Simulation summary

[r2SCAN-L] MgCd2SSe2 [P3m1]: directionally averaged hole effective mass (harmonic mean) = 0.613 m_e
[GW (G₀W₀@r2SCAN)] InGa3N4 [Pmm2], neutral Ga-on-In antisite, 32-atom cell: theoretical largest spacing between adjacent energy levels near the Fermi level = 2.029 eV, theoretical gap between the highest occupied and lowest unoccupied levels = 2.029 eV [experimental value: InGa3N4 (alloy, P63mc): band gap = 2.55 eV (film, 105 nm, 295 K, optical transmission)]
[HSE06] (110) TiNi4Al5 surface [P4/mmm], 6.0 Å film: DOS within ~0.2 eV of E_F = 0.431 states/eV per atom
[PET-MAD-S 1.6 (machine-learned potential)] YTaN2 [Pnma] (remark: without LO-TO splitting): highest Γ-point phonon frequency = 672 1/cm
[PBEsol] Au5Cu2 [C2/c]: compression modulus = 169 GPa
[r2SCAN+SOC] WPt6In [P4/mmm], neutral platinum vacancy defect (next to 4 In and 8 Pt), 32-atom cell: DOS within ~0.4 eV of E_F = 0.582 states/eV per atom
[PBEsol] HfN [P63/mmc], (10-10) surface, 10.8 Å film: DOS within ~0.2 eV of E_F = 0.375 states/eV per atom
[HISS] Mo2C [R-3m], (11-20) surface, 5.9 Å film: work function φ = 4.02 eV [experimental value: Mo2C (phase not stated): work function = 4.74 eV]